First-principles data

compound & symmetry & experimental value & functional & remark & average volume per atom [Å³ per atom] \\
\hline
ordered Sn$_{0.5}$Si$_{0.25}$Ge$_{0.25}$O$_2$ & #71 & - & DFT-PBE & - & 11 \\
fluorite-type MgF$_2$ & #225 & MgF2 (P42/mnm): volume = 10.73 Å³/atom (diffraction) & MACE-MPA-0 (machine-learned potential) & - & 10 \\
ordered Sc$_{0.5}$Al$_{0.5}$N & #12 & - & WC & - & 10 \\
niccolite (NiAs) & - & volume = 14.07 Å³/atom (diffraction) & DFT-PBEsol & - & 14 \\
ordered Hf$_{0.5}$Zr$_{0.5}$O$_2$ & #7 & - & DFT-r2SCAN & - & 11 \\
tetrataenite (FeNi) & - & volume = 11.49 Å³/atom (diffraction) & CHGNet 0.3.0 (machine-learned potential) & - & 11 \\
EuSe & #225 & volume = 29.66 Å³/atom (diffraction) & MACE-MPA-0 (machine-learned potential) & - & 29 \\
ordered In$_{0.5}$Ga$_{0.5}$N & #166 & - & DFT-r2SCAN & - & 11 \\
GeTiO$_4$ & #113 & - & rigid-ion Morse (force field) & - & 10 \\
Ga2NAs & Pmc21 & - & DFT-PBEsol & - & 16 \\
B$_6$PN$_5$ & #157 & - & GFN1-xTB (tight binding) & - & 7 \\
Si$_2$C & #44 & - & non-SCC DFTB (tight binding) & doubtful: it relaxed to a cell whose proportions differ from the given one's by over 8% & 15 \\